Calculated properties

Li3ScAs2Mo2O14 in P-1, on the lattice of Li3AlAs2Mo2O14; r2SCAN0; computed band gap 5.5 eV
Pd2Au3 in P4/mmm; DFT-LDA (remark: doubtful); density of states within about 0.2 eV of the Fermi level 0.464 states/eV per atom
Zr2TiC3 in I4/mmm, No. 139; r2SCAN meta-GGA; computed band gap 0.0 eV
FeNi4 in C2/m, No. 12, -0.8% uniaxial strain along [100]; DFT (PBE); net moment 1.0 μB/atom; vs expt.: unstrained Fe0.2Ni0.8 (alloy, Fm-3m): saturation moment per atom 1.06 μB (magnetization below 5 K)
TaMo2W4Al in P4/mmm, No. 123; MACE-MPA-0 (machine-learned potential); volume 16 Å³/atom
ScTaS2Te2 in P3m1; PBE+D3(BJ); density of states within about 0.2 eV of the Fermi level 0.666 states/eV per atom
InGaSeTe in P4/mbm, No. 127; DFT (PBE); energy of formation -0.4 eV/atom
δ-niobium(III) nitride, on the lattice of HfN; MACE-MPA-0 (machine-learned potential); shear modulus (Hill average) 54.54 GPa; Young's modulus (Hill average) 151.6 GPa; elastic constant C11 437.9 GPa; elastic constant C12 123.3 GPa; elastic constant C44 21.71 GPa; Poisson's ratio (Hill average) 0.389; vs expt.: unstrained NbN (Fm-3m): shear modulus 165 GPa (Voigt average of elastic constants measured by neutron scattering), Young's modulus 400 GPa (sound velocity), C11 608 GPa (295 K, neutron scattering), C12 134 GPa (295 K, neutron scattering), C44 117 GPa (295 K, neutron scattering), Poisson's ratio 0.26 (sound velocity)